Fe2Ni2O [Cmmm], +0.75% uniaxial strain along [001] by PBE => total magnetic moment per atom 1.52 μB per atom
mu-Fe6Ta7, spins alternating (0001) planes by PBE => total magnetic moment per atom 0.00 μB per atom
FeNaF3 [Cmcm, orthorhombic], spins ferromagnetic by PBE => total magnetic moment per atom 0.80 μB per atom
VHf3O8 [Pmmm, orthorhombic] by r²SCAN => total magnetic moment per atom 0.08 μB per atom
CuFe [P4/mmm, tetragonal] by PBE => total magnetic moment per atom 1.22 μB per atom; vs lab value: CuFe (alloy, Fm-3m): saturation moment per atom = 1.162 μB (0 K, saturation magnetization)
Al2Mn2Ti3B3 [R-3m, rhombohedral] by PBE => total magnetic moment per atom 0.27 μB per atom
CsNiCl3 [P63/mmc], +2.4% uniaxial strain along [0001], other dimensions held by PBEsol+U => total magnetic moment per atom 0.40 μB per atom
VSn2S4Se2 [P3m1] by optB86b-vdW => total magnetic moment per atom 0.11 μB per atom